DFT results

- BaAgSb [P-6m2, hexagonal]: PBEsol mean atomic volume 31 Å^3/atom [experimental value: BaAgSb (P63/mmc): volume = 30.99 Å³/atom (diffraction)]
- InAl2NAs2 [P3m1]: PET-OMAD-S (machine-learned potential) formation energy per atom -0.3 eV/atom
- MgGa2SnN4 [I-42m]: PBEsol Debye temperature derived from elastic moduli 533.7 K
- L12 TiNi3: r2SCAN vL (polycrystal) 6.572 km s⁻¹, S-wave velocity of the polycrystalline material 3.600 km s⁻¹, Debye temperature derived from elastic moduli 530.8 K
- Cd2Zn2Se3Te [Cm, monoclinic]: optPBE-vdW reciprocal of the direction-averaged inverse hole effective mass 0.170 m_0
- SbAsTe3 [Cm, monoclinic]: M05-2X calculated bandgap energy 2.3 eV
- LaNiCu2 [R3m, rhombohedral]: PBEsol density of electronic states g(E) within roughly 0.2 eV on either side of the Fermi level 0.554 states/eV per atom, Fermi velocity averaged over the Fermi surface 3.546 10⁵ m/s, VRH shear modulus G 31.20 GPa, modulus of elasticity (Hill average) 84.04 GPa, C11 161.0 GPa, C12 73.18 GPa
- Cd2Zn3S2Se3 [Imm2, orthorhombic], +1.5% biaxial strain in the (001) plane, other dimensions held: HSE06 calculated direct band gap 1.944 eV
- TaNbBi2 [Pmm2, orthorhombic], +1% biaxial strain in the (010) plane: rev-vdW-DF2 energy difference ΔE with respect to the unstrained lattice 1.273 meV per atom, mean biaxial stress (tension positive) 0.768 GPa
- SrMgAgSi2 [I-4m2, tetragonal]: LDA density of electronic states g(E) within roughly 0.2 eV on either side of the Fermi level 0.219 states/eV per atom
- In2BiSb [P-4m2, tetragonal]: r2SCAN VRH shear modulus G 19.27 GPa, modulus of elasticity (Hill average) 49.74 GPa, Γ-point frequency of the computational cell's topmost phonon branch 166.2 cm-1, energy relative to the composition-weighted average of InSb and InBi in their F-43m forms 4.887 meV per atom, polycrystalline Poisson's ratio ν (Hill average) 0.291, vL (polycrystal) 3.217 km s⁻¹
- CdHg3Te4 [R3m, rhombohedral]: GAM (remark: without LO-TO splitting) highest phonon wavenumber at q = 0 (without LO–TO splitting) 126 cm-1
- Ni4SnSiO8 [F-43m, cubic]: AM05 largest on-site spin moment 1.537 μB
- molybdenum dinitride [P-6m2, hexagonal], at 4 GPa: r2SCAN mean atomic volume 9 Å^3/atom
- Cs2MgI2Cl2 [I4/mmm, tetragonal], -1.5% uniaxial strain along [100]: SCAN+rVV10 energy difference ΔE with respect to the unstrained lattice 0.646 meV per atom, tension-positive uniaxial stress -0.356 GPa
- CuO [P42/mmc], +1.2% uniaxial strain along [001]: LDA mean atomic volume 10 Å^3/atom [experimental value: unstrained CuO (C2/c): volume = 10.13 Å³/atom (diffraction)]
- 2H-vanadium diselenide: optB88-vdW formation energy per atom -0.7 eV/atom
- Hg3ZnTe4 [Amm2, orthorhombic], at 4 GPa: SOGGA11 (remark: without LO-TO splitting) highest phonon wavenumber at q = 0 (without LO–TO splitting) 198 cm-1
- BaSeSO6 [R3, rhombohedral], +1.6% biaxial strain in the (0001) plane, other dimensions held: HSE12s calculated direct band gap 5.819 eV
- Hf3SnC [Pm-3m, cubic]: LAK mean atomic volume 19 Å^3/atom
- CuTaO3 [C2/m, monoclinic]: r2SCAN+D3(BJ)-ATM calculated direct band gap 1.839 eV [experimental value: CuTaO3 (R-3c): band gap = 2.23 eV (powder, diffuse reflectance)]
- MgSiO3 [C2/m], +2.4% biaxial strain in the (001) plane: PET-OMAD-S+D3(BJ) (machine-learned potential) κl,avg (300 K) 21.50 W/m·K, isotropic average of the lattice thermal conductivity tensor at 300 K in the absence of isotopic disorder 21.87 W/m·K [experimental value: unstrained MgSiO3 (enstatite, Pbca): thermal conductivity = 4.5 W/(m K) (298 K, average of literature measurements, mostly 20-35 C)]
- HfTiMoCo [P4mm, tetragonal], on the lattice of HfTiMoPt: LDA magnetic moment 0.0 μB per atom
- barium iodide [P-62m, hexagonal]: HSE06 calculated direct band gap 3.976 eV
- CdSb2 [I4_122, tetragonal], -0.75% biaxial strain in the (110) plane: MACE-MPA-0 (machine-learned potential) (remark: without LO-TO splitting) highest phonon wavenumber at q = 0 (without LO–TO splitting) 152 cm-1
- Pd5Sn [C2/m, monoclinic], -1.5% biaxial strain in the (010) plane: AM05 calculated bandgap energy 0.0 eV
- ZrTiGe2Si2 [C2, monoclinic]: PBEsol resistivity ρ at 300 K 14 micro-ohm cm
- Cd4SSeTe2 [Cm, monoclinic]: HSEsol (remark: without LO-TO splitting) highest phonon wavenumber at q = 0 (without LO–TO splitting) 269 cm-1
- TaNbAu2 [P4/mmm], on the lattice of TaNbPd2: MS0 (remark: doubtful) Fermi velocity averaged over the Fermi surface 4.684 10⁵ m/s
- Ba2MgAl2As4 [C2/m, monoclinic]: sX-LDA calculated direct band gap 0.851 eV
- sinoite (disilicon dinitride oxide), +1.6% biaxial strain in the (100) plane, other dimensions held: PET-MAD-S 1.6 (machine-learned potential) energy difference ΔE with respect to the unstrained lattice 6.029 meV per atom, mean biaxial stress (tension positive) 5.163 GPa
- SrCa2P2 [P-3m1]: AM05 Debye temperature derived from elastic moduli 319.7 K